DFT (PBE) gives orthorhombic ordered Hf<sub>0.75</sub>Zr<sub>0.25</sub>N in Cmmm, no. 65 an a of 6.438 Å, a unit cell dimension b of 9.103 Å and a unit cell dimension c of 3.216 Å.

DFT (PBEsol) gives the (11-20) surface of Mg3SSeTe in P3m1 (6.4 Å film) a conduction band minimum below the vacuum level of 3.41 eV.

PBEsol+D3(BJ)+SOC predicts that monoclinic CdHgZn<sub>2</sub>P<sub>2</sub>BrCl in Cm, no. 8 (remark: doubtful: it includes the strain energy of another functional's geometry) has a mixing energy relative to CdHgZn<sub>2</sub>P<sub>2</sub>Br<sub>2</sub> and CdHgZn<sub>2</sub>P<sub>2</sub>Cl<sub>2</sub> in the Pmm2 structure of 1.827 meV/atom.

HSE06 hybrid DFT predicts that a neutral gallium vacancy (V<sub>Ga</sub>) in orthorhombic Cu<sub>2</sub>InGaO<sub>4</sub> in Pmma, no. 51 (32-atom cell) has a calculated E<sub>LUMO</sub> − E<sub>HOMO</sub> of 0.000 eV, a total spin moment m<sub>s</sub> of the cell of 3 μ_B and a maximum local spin moment of 0.277 μ_B.

r2SCAN+D3(BJ) predicts that a two-dimensional crystal of monoclinic HfSSe in C2/m, no. 12 (3 layers) has an average distance from each atom to its closest neighbor of 2.577 Å, a thickness d from the bottommost to the topmost atom of 15.44 Å and a mean interlayer distance of 6.115 Å.

DFT (PBE) predicts that orthorhombic TiNbMo<sub>2</sub> in Imm2, no. 44 has a calculated VBM–CBM gap of 0.00 eV.

DFT (PBEsol) predicts that the (100) face of monoclinic nickel monoaluminide (NiAl) in C2/m, no. 12 (5.3 Å film) has a work function Φ of 4.53 eV. In the lab, NiAl (CsCl structure (B2), Pm-3m) shows a work function of 4.81 eV ((110) face, photoemission low-energy cutoff).

r2SCAN+D3(BJ) gives phosphorus incorporated on the tellurium sublattice (P<sub>Te</sub>) in hexagonal indium monotelluride (InTe) in P6<sub>3</sub>/mmc, no. 194 (1 in 16) (remark: doubtful: the moment doesn't fit the electron count, so bands are partly filled on this k-mesh) a total spin moment m<sub>s</sub> of the cell of 0.556 μ_B and a maximum local spin moment of 0.064 μ_B.

PBE+D3 gives the (110) surface of zinc-blende CdS in F-43m (18.7 Å film) a conduction band minimum below the vacuum level of 4.65 eV. Experiment gives CdS (P63mc) an electron affinity of 4.5 eV.

PET-OMat-S (machine-learned potential) gives Cd substituting for Al in ScGa2AlN4 in P-42m (1 in 4) a substitutional energy of 4.46 eV.

DFT (PBE) predicts that Ge substituting for As in Cu3AsSe4 in I-42m (1 in 4) has an electronic density of states near the Fermi level (within about 0.4 eV) of 0.434 states/eV per atom.

PBEsol+D3(BJ) gives the (001) face of cubic potassium borohydride in F-43m, no. 216 (10.0 Å film) a valence band maximum below the vacuum level of 6.67 eV.

DFT-LDA predicts that gallium incorporated on the cobalt sublattice (Ga<sub>Co</sub>) in tetragonal RuCo<sub>2</sub>NiSi<sub>8</sub> in P4/mmm, no. 123 (1 in 4) (remark: doubtful: it includes the strain energy of another functional's geometry) has a substitutional energy of 2.55 eV.

PBE+D3(BJ) gives orthorhombic indium oxybromide (InOBr) in Pmmn, no. 59 a calculated VBM–CBM gap of 2.09 eV.

DFT (PBE) predicts that the (001) face of orthorhombic ordered Hf<sub>0.2</sub>Ti<sub>0.8</sub>N in Immm, no. 71 (15.3 Å film) has a work function Φ of 3.07 eV.

r2SCAN meta-GGA gives a neutral fluorine interstitial (F<sub>i</sub>) in tetragonal Li<sub>4</sub>NF in I4<sub>1</sub>/a, no. 88 (24-atom cell) a total spin moment m<sub>s</sub> of the cell of 1 μ_B and a maximum local spin moment of 0.247 μ_B.

DFT (PBE) predicts that the (11-20) surface of TaAl in R-3m (5.8 Å film) has a work function Φ of 3.83 eV.

rev-vdW-DF2 gives a sheet of rhombohedral GeSe in R3m (2 layers) an average distance from each atom to its closest neighbor of 2.566 Å, a thickness d from the bottommost to the topmost atom of 5.918 Å and a mean interlayer distance of 4.477 Å.

DFT (PBEsol) predicts that a two-dimensional crystal of TiGe<sub>3</sub>S<sub>4</sub>Se<sub>4</sub> (remark: doubtful: the cell and its end members may not have kept one structure) has a mixing energy relative to isostructural TiSSe and GeSSe sheets of 32.20 meV/atom.

WC gives a (110) thin film of RhPd (about 8 Å thick ({100} on the underlying cubic axes), with Fe for the outermost Pd) an electronic density of states near the Fermi level (within about 0.2 eV) of 1.332 states/eV per atom, an electron spin polarization in an energy window around E<sub>F</sub> of 15.56 % and a maximum local spin moment of 3.256 μ_B.

PBE+D3(BJ) gives a two-dimensional crystal of trigonal PtSSe in P-3m1, no. 164 (1 layer) (remark: doubtful) a conduction band minimum below the vacuum level of 4.79 eV.

PBE+D3(BJ) predicts that a two-dimensional crystal of monoclinic ordered Sb<sub>2</sub>S<sub>1.5</sub>Se<sub>1.5</sub> in Pm, no. 6 (2 layers) has a conduction band minimum below the vacuum level of 4.13 eV.

r2SCAN meta-GGA gives C substituting for N (site 8 of 8) in GaAlN2 in P3m1 (12.5% C) a calculated maximum bandgap in the neighbourhood of the Fermi energy of 1.537 eV and a calculated E<sub>LUMO</sub> − E<sub>HOMO</sub> of 0.000 eV.

DFT (PBE) gives the (11-20) surface of WSiC2 in R3m (6.2 Å film) a valence band maximum below the vacuum level of 4.67 eV.

DFT (PBE) predicts that a neutral Au-on-Sc antisite in ScAu3 in P63/mmc (24-atom cell) has an electronic density of states near the Fermi level (within about 0.4 eV) of 0.483 states/eV per atom.

HSE06 hybrid DFT gives the (010) face of monoclinic ordered Al<sub>0.75</sub>In<sub>0.25</sub>N in Cm, no. 8 (6.4 Å film) a conduction band minimum below the vacuum level of 3.36 eV.

vdW-DF-cx gives the (001) face of K2NiF4-type barium orthostannate (6.6 Å film) a surface energy per unit area of 0.74 J m-2.

DFT-LDA predicts that tetragonal Ag<sub>4</sub>BrClI<sub>2</sub> in I4mm, no. 107 has an average electron effective mass of 0.18 m_e.

DFT (PBEsol) predicts that a (110) film of LiI (about 11 Å thick, with Cl for the outermost I) has a valence band maximum below the vacuum level of 4.77 eV.

PET-OMat-S (machine-learned potential) predicts that monoclinic YHf in C2/m, no. 12 has a ΔH<sub>mix</sub> from the P63/mmc end members Y and Hf of 139.4 meV/atom.

DFT (PBE) gives neutral fluorine at an interstitial site (F<sub>i</sub>) in tetragonal zirconium(IV) nitride (Zr<sub>3</sub>N<sub>4</sub>) in I4<sub>1</sub>/amd, no. 141 (28-atom cell) a largest atomic shift in the host crystal of 2.150 Å.

AM05 predicts that NbC in P-6m2 has an electronic density of states near the Fermi level (within about 0.4 eV) of 0.757 states/eV per atom.